Simulation summary

compound  symmetry  system  functional  result  measured
tetragonal RuPtNiAl3  P4mm, No. 99  -  MACE-MPA-0 (machine-learned potential)  elastic stiffness constant C44 95.34 GPa; νH 0.322; polycrystalline P-wave velocity 5.682 km/s; transverse acoustic velocity vT in polycrystalline form 2.912 km/s; ΘD (elastic) 409.0 K  -
tetragonal Ti4CrN5  I4/m, No. 87  -  SevenNet-l3i5 (machine-learned potential)  elastic stiffness constant C44 91.34 GPa; νH 0.311; polycrystalline P-wave velocity 8.543 km/s; transverse acoustic velocity vT in polycrystalline form 4.476 km/s; ΘD (elastic) 704.4 K  -
4H-Ge  P63/mmc  -  PBE  elastic stiffness constant C44 36.38 GPa  -
In5GaN6  P31m  -  PET-OMat-S (machine-learned potential)  elastic stiffness constant C44 54.56 GPa; νH 0.289; empirical-model Hv 9.251 GPa; polycrystalline P-wave velocity 5.594 km/s; transverse acoustic velocity vT in polycrystalline form 3.049 km/s; ΘD (elastic) 408.0 K  -
tetragonal Zn2SSe  P-4m2, No. 115  -  MACE-MPA-0 (machine-learned potential)  elastic stiffness constant C44 40.60 GPa; νH 0.302; polycrystalline P-wave velocity 4.682 km/s; transverse acoustic velocity vT in polycrystalline form 2.493 km/s; ΘD (elastic) 296.2 K  -
MgBeSe2  P63mc  -  PET-MAD-S 1.6 (machine-learned potential)  elastic stiffness constant C44 20.49 GPa  -
trigonal Cd2SeTe  P3m1, No. 156  -  LDA  elastic stiffness constant C44 12.22 GPa; νH 0.372; polycrystalline P-wave velocity 3.433 km/s; transverse acoustic velocity vT in polycrystalline form 1.551 km/s; ΘD (elastic) 167.4 K  -
rhombohedral HfWCTi  R3m, No. 160  -  MACE-MPA-0 (machine-learned potential)  elastic stiffness constant C44 39.51 GPa; νH 0.356; polycrystalline P-wave velocity 4.458 km/s; transverse acoustic velocity vT in polycrystalline form 2.110 km/s; ΘD (elastic) 285.8 K  -
cubic Co3Fe  Pm-3m, No. 221  -  PBEsol  elastic stiffness constant C44 148.7 GPa; highest spin moment of any atom 2.484 μB  -
trigonal CaGeP2  P3m1, No. 156  -  PET-OMat-S (machine-learned potential)  elastic stiffness constant C44 2.12 GPa; νH 0.422  -
SrAlP  P4/nmm  -  SevenNet-l3i5 (machine-learned potential)  elastic stiffness constant C44 10.80 GPa; νH 0.299; polycrystalline P-wave velocity 4.861 km/s; transverse acoustic velocity vT in polycrystalline form 2.603 km/s; ΘD (elastic) 289.9 K  -
KLaNb2O6  P4/mmm  -  MACE-MPA-0 (machine-learned potential)  elastic stiffness constant C44 46.55 GPa; νH 0.335; polycrystalline P-wave velocity 6.819 km/s; transverse acoustic velocity vT in polycrystalline form 3.397 km/s; ΘD (elastic) 476.8 K  -
NbMoN2  P-3m1  -  PET-OMAD-S (machine-learned potential)  elastic stiffness constant C44 255.0 GPa  -
MgZnSn2O6  R3  -  MACE-MPA-0+D3(BJ) (machine-learned potential)  elastic stiffness constant C44 51.55 GPa; νH 0.323; polycrystalline P-wave velocity 6.333 km/s; transverse acoustic velocity vT in polycrystalline form 3.241 km/s; ΘD (elastic) 478.2 K  -
cubic CuSe  F-43m, No. 216  -  AM05  elastic stiffness constant C44 16.96 GPa; νH 0.434; polycrystalline P-wave velocity 3.921 km/s; transverse acoustic velocity vT in polycrystalline form 1.339 km/s; ΘD (elastic) 167.4 K  -
Sr2PVO6  P4/mmm  -  MACE-MPA-0 (machine-learned potential)  elastic stiffness constant C44 87.90 GPa; νH 0.251; polycrystalline P-wave velocity 6.993 km/s; transverse acoustic velocity vT in polycrystalline form 4.034 km/s; ΘD (elastic) 590.8 K  -
cubic Au  Fm-3m, No. 225  -  optB88-vdW  elastic stiffness constant C44 39.80 GPa; νH 0.422; polycrystalline P-wave velocity 3.166 km/s; transverse acoustic velocity vT in polycrystalline form 1.165 km/s; ΘD (elastic) 149.5 K  C44 = 40 GPa (single crystal), Poisson's ratio = 0.42, longitudinal speed of sound = 3104 m/s, transverse speed of sound = 1200 m/s (293 K, hard drawn), Debye temperature = 165 K (low-temperature value)
rhombohedral Co3NiGeSi3  R3, No. 146  -  GFN1-xTB (tight binding)  elastic stiffness constant C44 64.99 GPa; νH 0.337; polycrystalline P-wave velocity 5.941 km/s; transverse acoustic velocity vT in polycrystalline form 2.945 km/s; ΘD (elastic) 433.1 K  -
cubic CuCl  F-43m, No. 216  fixed CuBr cell  LDA  elastic stiffness constant C44 21.95 GPa; νH 0.317; polycrystalline P-wave velocity 3.689 km/s; transverse acoustic velocity vT in polycrystalline form 1.910 km/s; ΘD (elastic) 231.3 K  unstrained CuCl (cubic ZnS structure, F-43m): C44 = 15.7 GPa; unstrained CuCl (sphalerite, F-43m): Debye temperature = 240 K (300 K); unstrained CuCl (zincblende, F-43m): Poisson's ratio = 0.396 (Hill average from single-crystal stiffnesses, ultrasonic pulse), longitudinal speed of sound = 3.512 km/s (Hill average from single-crystal stiffnesses, ultrasonic pulse), transverse speed of sound = 1.456 km/s (Hill average from single-crystal stiffnesses, ultrasonic pulse)
Zn3SeTe2  P3m1  -  MACE-MPA-0 (machine-learned potential)  elastic stiffness constant C44 18.54 GPa; νH 0.304; polycrystalline P-wave velocity 3.777 km/s; transverse acoustic velocity vT in polycrystalline form 2.003 km/s; ΘD (elastic) 220.0 K  -
tetragonal Zn5Se2Te3  I-4m2, No. 119  -  PET-OMat-S+D3(BJ) (machine-learned potential)  elastic stiffness constant C44 32.12 GPa; νH 0.308; polycrystalline P-wave velocity 3.890 km/s; transverse acoustic velocity vT in polycrystalline form 2.050 km/s; ΘD (elastic) 230.6 K  -
trigonal GaInNAs  P3m1, No. 156  -  PET-MAD-S 1.6 (machine-learned potential)  elastic stiffness constant C44 34.15 GPa  -
tetragonal Mn6InGaN2  P4/mmm, No. 123  -  MACE-MPA-0 (machine-learned potential)  elastic stiffness constant C44 78.70 GPa  -
TiSiC2  P3m1  -  MACE-MPA-0 (machine-learned potential)  elastic stiffness constant C44 47.79 GPa; νH 0.330; polycrystalline P-wave velocity 8.360 km/s; transverse acoustic velocity vT in polycrystalline form 4.209 km/s; ΘD (elastic) 616.5 K  -
rhombohedral Rb2K2PCl  R-3m, No. 166  -  PET-OMat-S (machine-learned potential)  elastic stiffness constant C44 5.19 GPa  -
trigonal In2GaAs3  P3m1, No. 156  fixed In2GaP3 cell  PBEsol  elastic stiffness constant C44 24.19 GPa; νH 0.361; polycrystalline P-wave velocity 4.662 km/s; transverse acoustic velocity vT in polycrystalline form 2.174 km/s; ΘD (elastic) 254.0 K  -
tetragonal Ga3P2Sb  I-4m2, No. 119  -  PET-OMAD-S (machine-learned potential)  elastic stiffness constant C44 45.97 GPa; νH 0.269; empirical-model Hv 5.414 GPa; polycrystalline P-wave velocity 4.858 km/s; transverse acoustic velocity vT in polycrystalline form 2.732 km/s; ΘD (elastic) 319.9 K  -
rhombohedral K2NbBiO6  R3, No. 146  -  MACE-MPA-0 (machine-learned potential)  elastic stiffness constant C44 20.01 GPa; νH 0.298; polycrystalline P-wave velocity 4.496 km/s; transverse acoustic velocity vT in polycrystalline form 2.412 km/s; ΘD (elastic) 312.5 K  -
B2 AuZn  -  -  rVV10  elastic stiffness constant C44 38.69 GPa; νH 0.429  C44 = 66.6 GPa (single crystal, 0 K, resonant ultrasound spectroscopy)
trigonal TaNbN2  P3m1, No. 156  -  PET-MAD-S 1.6 (machine-learned potential)  elastic stiffness constant C44 43.75 GPa; νH 0.380; polycrystalline P-wave velocity 5.775 km/s; transverse acoustic velocity vT in polycrystalline form 2.540 km/s; ΘD (elastic) 363.5 K  -
Si3Ge2Sn  P3m1  -  GFN1-xTB (tight binding)  elastic stiffness constant C44 24.77 GPa; νH 0.316; empirical-model Hv 4.529 GPa; polycrystalline P-wave velocity 5.298 km/s; transverse acoustic velocity vT in polycrystalline form 2.751 km/s; ΘD (elastic) 316.4 K  -
rock-salt ZrC  Fm-3m, No. 225  -  PBE  elastic stiffness constant C44 156.8 GPa; νH 0.209; polycrystalline P-wave velocity 8.266 km/s; transverse acoustic velocity vT in polycrystalline form 5.015 km/s; ΘD (elastic) 702.0 K  C44 = 159.3 GPa (single crystal, 298 K, carbon-deficient, ZrC0.89 to ZrC0.94), Poisson's ratio = 0.192, longitudinal speed of sound = 8.24 km/s (298 K), Debye temperature = 587 K (diffraction)